orthorhombic Pb₄CaBa in #62, (010) biaxial strain, ε = +1.5% by PET-OMat-S (machine-learned potential) => atomic volume 35.3 Å³/atom
rhombohedral Pd₄CaO₈ in #166, (0001) biaxial strain, ε = -3% by LDA => atomic volume 13.1 Å³/atom
trigonal TiLiK₂Cl₆ in #164 by r2SCAN => atomic volume 25.1 Å³/atom
orthorhombic Pb₃SnIn₂Fe₆ in #44, at p = 3 GPa by PBEsol+DMFT (remark: not the ground state) => long-time d-shell moment in the paramagnet (maximum over sites) 1.833 μ_B, highest instantaneous on-site magnetic moment of the d electrons 2.335 μ_B, quasiparticle mass enhancement 4.901
orthorhombic AlAg₂SrSe₄ in #23 by LDA => calculated bandgap 0.00 eV
Sb2Se2Te in R-3m, at 0.5 GPa by TPSSh => calculated direct band gap 0.808 eV
trigonal Al₂Ti₄CN in #162, at p = 10 GPa by r2SCAN => a-axis lattice constant 5.140 Å, length of lattice vector c 13.35 Å, density ρ 4.429 g/cm^3, average distance from each atom to its closest neighbor 2.236 Å, shortest Al–X distance (X in the first shell) 2.763 Å, distance from Al to its farthest first-shell neighbor 2.968 Å; vs observed: Ti2AlC0.5N0.5 (alloy, hexagonal, P63/mmc) at ambient pressure: density 4.2 g/cm³ (polycrystal, experimental density)
Rb2Sb2SSe3 in P1 by PBEsol => ΔH_f -0.68 eV per atom
rhombohedral Cd₃MgTeSe₃ in #160 by PBEsol (remark: doubtful) => mean electronic dielectric constant ε_∞ 7.294, isotropically averaged refractive index n(λ → ∞) 2.701
rhombohedral Al₆Si₅ in #167, [0001] axis strained by +2%, remaining dimensions unchanged by MVS => effective mass of electrons 0.49 mₑ
cubic Na₂CsP in #225 by LDA => ΔH_f -0.30 eV per atom
trigonal Al₅InN₆ in #156 by r2SCAN => effective mass of electrons 0.43 mₑ
hexagonal titanium aluminum carbide 312 (Ti₃AlC₂) in #194, [11̄00], [0001] shear strain component = +3% by r2SCAN => average distance from each atom to its closest neighbor 2.212 Å, shortest Al–X distance (X in the first shell) 2.838 Å, distance from Al to its farthest first-shell neighbor 3.069 Å
orthorhombic In₆Mg₂SrBa in #21, -4.5% biaxial strain in (001), no Poisson relaxation by PET-OMat-S (machine-learned potential) => strain energy E_s 35.74 meV atom⁻¹, avg. in-plane stress (+ = tension) -4.831 GPa
TiFe2Si in Fm-3m, on the lattice of TiFe2Ge by PET-OMat-S (machine-learned potential) => Voigt–Reuss–Hill shear modulus 127.1 GPa, E_Hill 308.5 GPa, single-crystal elastic constant C11 369.8 GPa, single-crystal elastic constant C12 84.12 GPa, single-crystal elastic constant C44 117.6 GPa, VRH Poisson's ratio 0.213
Pb3Si in Pmma by r2SCAN => ΔH_f 0.33 eV per atom
tetragonal Al₂CuAg₂ in #139 by HISS => lowest zone-center optical phonon frequency (negative if imaginary) 88.78 cm^-1
zircon-type LuVO4 in I41/amd by WC => calculated bandgap 3.01 eV; vs observed: band gap 3.79 eV (normal-incidence reflectance maximum)
orthorhombic Co₅Ru in #65 by LDA => mean density of states in a window of roughly ±0.2 eV centred on E_F 1.832 states/eV per atom, spin polarization near E_F -10.75 %, largest local magnetic moment (spin contribution) 1.285 μ_B
NaBaCdBi in F-43m by PBEsol => Voigt–Reuss–Hill shear modulus 11.33 GPa, E_Hill 29.73 GPa, single-crystal elastic constant C11 42.04 GPa, single-crystal elastic constant C12 18.40 GPa, single-crystal elastic constant C44 11.02 GPa
monoclinic TiHfSe₂Te₂ in #12 by HSE06 (remark: doubtful: the average over energy may be far from the value at the Fermi level itself, and can even change the other way) => mean density of states in a window of roughly ±0.2 eV centred on E_F 0.123 states/eV per atom
orthorhombic Pt₄Ti₂HfSb₄ in #40 by r2SCAN (remark: doubtful) => orientationally averaged effective hole mass (harmonic average) 0.486 mₑ
tetragonal Ni₈MoV in #83, [100] axis strained by +1.6%, remaining dimensions unchanged by vdW-DF-C09 => mean density of states in a window of roughly ±0.2 eV centred on E_F 1.199 states/eV per atom
Ge6SiO8 in F-43m by PBEsol => atomic volume 15.8 Å³/atom